DFT results

B3LYP predicts that Tl2BiP2S7 (space group C2/c) (on the r2SCAN+rVV10 structure) (remark: it relaxed far from the starting structure) has a computed band gap Eg of 3.19 eV.
In experiments on CeFe4P12 (Im-3), a = 7.792 Å (filled skutterudite, X-ray diffraction). optB88-vdW gives filled skutterudite CeFe4P12 (space group Im-3) a lattice constant a of 7.829 Å.
When Ba2SmInSe5 (Cmc21) is measured, the volume is 29.67 Å³/atom (153 K, diffraction). HSE06 predicts that Ba2SmInSe5 (space group Cmc21) has a volume of 30.8 Å3/atom.
When GaTe (C2/m) is measured, the band gap is 1.8 eV (0 K). PBEsol gives monoclinic GaTe (space group C2/m) a computed direct band gap of 0.84 eV.
Experiment gives OsTe2 (Pa-3) a volume of 21.81 Å³/atom (diffraction). vdW-DF3-opt2 gives OsTe2 (space group Pa-3) a volume of 22.3 Å3/atom.
Experimentally, SrH2 (Pnma) has a volume of 14.93 Å³/atom (293 K, diffraction). HSE06+D3 gives cotunnite-type SrH2 (space group Pnma) a volume of 14.0 Å3/atom.
r2SCAN gives KB3O5 (space group P21/c) a computed direct band gap of 5.89 eV.
When ScB2 (P6/mmm) is measured, the bulk modulus is 196 GPa (powder, high-pressure X-ray diffraction). rVV10 gives AlB2-type ScB2 (space group P6/mmm) a B0 of 191 GPa.